Calculated properties

[DFT-PBE] trirutile Ta2MgO6, Hf substituting for Ta, substitution level 1/8: computed largest eigenvalue gap in the neighborhood of the Fermi level = 3.146 eV, computed HOMO-LUMO gap = 0.000 eV [measured: undoped Ta2MgO6 (P42/mnm): band gap 4.28 eV (absorption edge in optical transmission)]
[HSE06@PBE] Sn2SSe3 [Cm], two-dimensional crystal, 2-layer (remark: doubtful): CBM depth below vacuum = 4.97 eV
[DFT-r2SCAN] Ta3MnNa2O8 [R3m] (remark: doubtful: it includes the strain energy of another functional's geometry): E_form = -2.52 eV/atom
[DFT-PBE] PbCl2-type BaCl2: lattice parameter along the a axis = 7.966 Å, b lattice parameter = 4.810 Å, lattice parameter c = 9.534 Å, D_calc = 3.787 g cm⁻³, ⟨dNN⟩ = 3.140 Å, closest atom–atom distance = 3.109 Å [measured: a = 7.878, b = 4.736, c = 9.436 Å (polycrystal, 295 K, X-ray diffraction, on the paper's own axes), density 3.9 g/cm³ (given as relative density)]
[DFT-PBE] anti-NiAs-type NbN: DOS near EF (about ±0.2 eV) = 0.205 states/eV per atom, mean Fermi velocity ⟨vF⟩ = 4.495 10⁵ m/s
[DFT-PBE] Mo2W2Ta [I4/mmm], (110) surface plane, t_film = 6.8 Å: work function Φ = 4.69 eV
[DFT-PBE] Li4NI [R-3m]: incompressibility = 34 GPa
[r2SCAN+D3(BJ)-ATM] K2TiF6 [P-3m1], (10-10) surface, 19.8 Å film (remark: doubtful: it includes the strain energy of another functional's geometry): γ_surf = 0.32 J m-2
[DFT-PBE] MoW5 [Cmmm], (010) surface plane, t_film = 9.0 Å: work function Φ = 4.79 eV
[DFT-PBE] HfSTe, vanadium substituting for Hf in a sheet, +2% in-plane biaxial strain, 14.3% V doping: distance between the outermost atomic planes = 3.128 Å, mean distance between the dopant and its 3 nearest neighbours = 2.533 Å, relative variation of the area per atom = 0.000 %
[DFT-PBEsol] AlGa2In2P5 [R3m], (11-20) surface plane, t_film = 7.9 Å: E_vac − E_VBM = 5.40 eV
[DFT-PBE] WIn5AlO12 [P1]: electron effective mass = 0.27 m₀
[PBE+D3(BJ)] PtZrS2Se2 [Pm]: volume per atom = 20.8 Å³ per atom
[rSCAN] AlGaP2 [R3m], Hg substituting for Al (site 2 of 2), substitution level 1/8 (remark: doubtful: the moment doesn't fit the electron count, so bands are partly filled on this k-mesh): M_tot per cell = 0.556 μ_B, largest local magnetic moment (spin contribution) = 0.061 μ_B
[DFT-PBEsol] In2AlGaAs3Sb [Pmm2], Sn substituting for In, 1 in 8: lattice parameter along the a axis = 4.256 Å, b lattice parameter = 8.462 Å, lattice parameter c = 6.016 Å, mean distance between the dopant and its 4 nearest neighbours = 2.704 Å, per-atom volume change ΔV/V0 = 1.003 %
[DFT-PBE] Ta2O2F3 [C2/c], neutral F vacancy defect (site 1 of 2), 28-atom supercell, referenced to the pure elements: E_form = 5.87 eV